Calculated properties

zirconium disulfide in P2₁/m, same crystal lattice as CmS2 / HSE06 / theoretical energy band gap: 0.00 eV [experimental value: unstrained ZrS2 (P-3m1): band gap = 1.7 eV]
Ca₂TeSe in P4/mmm / r2SCAN / theoretical energy band gap: 0.63 eV
BeCd₆Te₇ in R3, cell parameters taken from BeHg₆Te₇ / HSEsol / theoretical energy band gap: 1.74 eV
KSrCO₃F in P6̄m2 / HSE06@PBE / theoretical energy band gap: 6.00 eV [experimental value: optical gap = 6.36 eV (single crystal, UV transmission cut-off wavelength)]
RuCoPt2Al6 in P3m1 / HSE12 / theoretical energy band gap: 0.00 eV
KPtO6I in P312 / TPSSh / theoretical energy band gap: 3.13 eV
barium chromate(V) in R3̄m, +1.5% (101̄0) biaxial strain / HSE06 / theoretical energy band gap: 2.16 eV
rock-salt rubidium fluoride in Fm3̄m / r2SCAN / theoretical energy band gap: 6.36 eV [experimental value: band gap = 10.3 eV (NaCl structure)]
Cs₂LuScSe₄ in R3̄m / HSEsol / theoretical energy band gap: 2.25 eV
BaLa2Se3 in P-3m1 / LDA+U / theoretical energy band gap: 0.00 eV
Sc₆Ru₄FeCo in P4/mmm, uniaxial strain ∥ [100]: +3%, transverse dimensions constant / r2SCAN / theoretical energy band gap: 0.00 eV
In₂HfSiO₇ in Cm, uniaxial strain ∥ [001]: +1.6%, transverse dimensions constant / HSE06 / theoretical energy band gap: 4.43 eV